Calculated properties

We ran DFT (r2SCAN) on 2H-silver aluminate (biaxially strained by +2% in the (0001) plane) and found that its calculated band-gap energy is 1.9 eV. Experiment gives AgAlO2 (Pna21) an optical gap of 2.8 eV (give or take 0.1, at an unstated temperature, by diffuse reflectance, on a powder). When BaSr2MgO (P4/mmm) is calculated with hybrid DFT (HSE06), the formation energy is -1.0 eV atom⁻¹. When NaInGeO4 (I-4) is calculated with r2SCAN+rVV10, the me* is 0.40 m_e. We ran PBEsol+D3(BJ) on SrCu2SiS4 (I-42m) (remark: without LO-TO splitting) and found that its highest phonon wavenumber at q = 0 (without LO–TO splitting) is 540 cm⁻¹. When Ta2Al (Fmmm) (lattice parameters set to Mo2Al values) is calculated with DFT (r2SCAN), the λe-ph is 0.607 and the electron mean free path λ (300 K) is 5.046 nm. When BeCd4Te5 (I-4) (2 GPa) is calculated with hybrid DFT (HSE06), the calculated band-gap energy is 2.1 eV. When HfAuZn (P-6m2) is calculated with PET-OMat-S (machine-learned potential), the C44 is 31.71 GPa, the Poisson's ratio (Hill) is 0.336, the polycrystalline longitudinal sound velocity is 3.665 km s⁻¹, the shear sound speed (polycrystalline) is 1.820 km s⁻¹ and the Debye characteristic temperature from elastic data is 233.0 K. We ran DFT (PBEsol) on Rb2CdFCl3 (Immm) and found that its me* is 0.46 m_e. When Ga3AsSb2 (P3m1) (6 GPa) is calculated with GAM, the average DOS within approximately ±0.2 eV of the Fermi level is 0.026 states/eV per atom. When CeZrPd2Sb2 (C2/m) (+1.5% uniaxial strain along [11-20]) is calculated with hybrid DFT (HSE06), the calculated band-gap energy is 0.0 eV. When BeCdSe2 (I-42d) is calculated with DFT (PBEsol), the frequency of the lowest Γ-point optical mode (negative values denote imaginary frequencies) is 57.73 cm⁻¹, the relative permittivity εr (electronic contribution, averaged over directions) is 6.986, the lattice thermal conductivity (κxx + κyy + κzz)/3 at 300 K is 7.541 W m-1 K-1, the 300 K lattice thermal conductivity (LTC) transverse to the c axis is 7.957 W m-1 K-1, the lattice contribution to the c-axis thermal conductivity at 300 K is 6.709 W m-1 K-1 and the orientation-averaged phonon thermal conductivity at 300 K for isotopically pure material is 7.782 W m-1 K-1. We ran BLYP on Cu6BSn2 (Fm-3m) (remark: doubtful) and found that its average DOS within approximately ±0.2 eV of the Fermi level is 0.335 states/eV per atom. When FeMn2CoAl2 (I4/mmm) is calculated with DFT (r2SCAN), the volume is 13 Å^3/atom. When corundum-type iridium(III) oxide is calculated with MACE-MPA-0 (machine-learned potential), the bulk modulus is 266 GPa. When Mo2SSe3 (C2/m) (on the lattice of Zr2SSe3) is calculated with PBEsol+DMFT, the largest paramagnetic-state d-shell local moment at long times is 1.902 μB and the largest instantaneous d-shell magnetic moment is 2.481 μB. We ran WC on Ti3Ge (Pm-3m) (remark: doubtful) and found that its mean Fermi speed is 2.140 10⁵ m/s. When TaTiCN (Pmn2_1) is calculated with DFT (PBEsol), the formation energy is -1.1 eV atom⁻¹. When AgAuO2 (Pmmm) (lattice parameters set to AgCuO2 values) is calculated with hybrid DFT (HSE06), the calculated band-gap energy is 0.0 eV. We ran r2SCAN+rVV10 on K3F2Br (Immm) (+3% uniaxial strain along [100]) and found that its volume is 25 Å^3/atom. When CsRbH4N2 (Pm) (-1.5% biaxial strain in the (001) plane) is calculated with DFT (r2SCAN), the frequency of the lowest Γ-point optical mode (negative values denote imaginary frequencies) is 39.63 cm⁻¹, the relative permittivity εr (electronic contribution, averaged over directions) is 2.700 and the mean long-wavelength refractive index is 1.643. When Cs3At2IBr3Cl3 (Cm) is calculated with AM05 (remark: doubtful), the harmonic average of the effective mass of holes over crystal directions is 1.401 m_e. We ran DFT (PBEsol) on MgCdHgS3 (Imm2) and found that its me* is 0.13 m_e. When Li2CuRh3S6 (R-3) is calculated with PET-OMat-S (machine-learned potential), the volume is 16 Å^3/atom. When zinc-blende aluminum nitride is calculated with AM05 (remark: without LO-TO splitting), the highest phonon wavenumber at q = 0 (without LO–TO splitting) is 651 cm⁻¹. Experiment gives AlN (F-43m) a highest zone-centre phonon of 646 cm⁻¹ (film, infrared spectroscopic ellipsometry).